First-principles data

Calculations on In₆Al₂P₇As (P3m1) with PBEsol+D3(BJ) yield a CBM effective mass of 0.08 m0. With DFT (PBE), we obtain for InCd₃ (Pm-3m) a bulk modulus B0 of 40 GPa. In the lab, unstrained ZrS2 (1T octahedral layered, P-3m1) shows a band gap of 1.68 eV. Calculations on ZrS₂ (P2₁/c) (under uniaxial strain of +1.5% in the [001] direction, other dimensions fixed) with HSE06@PBE yield a theoretical E_gap of 1.56 eV. With DFT (PBE), we obtain for PdCuSn8 (C222) (-1.2% uniaxial strain along [100]) a distance from copper to the furthest atom in its first coordination sphere of 2.812 Å and a mean transverse strain ε_trans of 0.431 %. With PBE0@PBE, we obtain for InGa₂BN₄ (Cm) a theoretical Eg (direct) of 3.069 eV. With MACE-MPA-0 (machine-learned potential), we obtain for a sheet of SnSSe (on the lattice of WSSe) (remark: without LO-TO splitting) an ω_max(Γ) of 247 cm⁻¹. With PET-OMat-S (machine-learned potential), we obtain for CdMnS₂ (Cm) an E_f of -0.60 eV atom⁻¹. Calculations on Pb₄TiRuTa₂O₁₂ (I4/mmm) with MACE-MPA-0 (machine-learned potential) yield a volume per atom of 13.3 Å³/atom. In the lab, NaGaO2 (Pna21) shows a volume of 13.12 Å³/atom (diffraction). With MACE-MPA-0 (machine-learned potential), we obtain for NaGaO₂ (Pna2₁) a volume per atom of 13.8 Å³/atom. Calculations on Ga₃PAs₂ (Cc) with DFT (PBEsol) yield a volume per atom of 21.8 Å³/atom. When HfO2 (phase not stated) is measured, the smallest direct gap is 5.9 eV. Calculations on rutile HfO₂ with GW (G₀W₀@LDA) yield a theoretical Eg (direct) of 5.861 eV. With DFT (PBE), we obtain for SrBaDySbO₆ (F-43m) an E_f of -2.62 eV atom⁻¹. Calculations on Sc2GaAlO6 (P-6m2) with SevenNet-l3i5 (machine-learned potential) yield a volume per atom of 11.0 Å³/atom. Calculations on Ta₃NbP₄ (Pmm2) with DFT (PBEsol) yield a mean density of states in a window of roughly ±0.2 eV centred on EF of 0.177 states/eV per atom. Calculations on RhPt2Pd2Au3 (P2/m) (-1% biaxial strain in the (001) plane) with DFT (PBE) yield a volume per atom of 16.0 Å³/atom. With WC, we obtain for W₅Co (Cmmm) (pressure: 2.5 GPa) a mean density of states in a window of roughly ±0.2 eV centred on EF of 0.898 states/eV per atom, a degree of spin polarisation around EF of -18.31 % and a maximum spin magnetic moment on a single atom of 1.249 Bohr magnetons. With MACE-MPA-0 (machine-learned potential), we obtain for Al₂AsSb (R3m) ((0001)-plane biaxial strain: +1.5%) a volume per atom of 26.9 Å³/atom. Calculations on NbVN₂ (P4/mmm) with WC yield a mean density of states in a window of roughly ±0.2 eV centred on EF of 0.729 states/eV per atom and an average vF of 4.865 10⁵ m/s. Calculations on Mg3Cd2Zn3O8 (P3m1) (-1.5% uniaxial strain along [1-100]) with DFT (PBE) yield a mean transverse strain ε_trans of 0.505 %. With DFT (PBEsol), we obtain for BiGaO₃ (R-3) a mass per unit volume of 7.534 g/cm³, a mean distance to the closest neighbouring atom of 2.007 Å, a lattice constant a of 5.182 Å, a unit-cell edge length c of 18.58 Å and a mean bond length between the Ga site and its 6 nearest neighbours of 1.985 Å. Calculations on AuNiSn₂ (P-6m2) ((0001)-plane biaxial strain: -3.6%) with DFT (PBE) yield a theoretical E_gap of 0.00 eV. Calculations on PtGe (P6₃mc) with MS2 (remark: doubtful: it includes the strain energy of another functional's geometry) yield a structural energy difference relative to the Pnma form of 406.9 meV per atom. With DFT (PBEsol), we obtain for beta-Ge₃N₄ ((0001)-plane biaxial strain: +0.75%) a volume per atom of 12.5 Å³/atom. Calculations on BeSc₃PS₄ (P-43m) with revTPSS yield a theoretical Eg (direct) of 1.439 eV.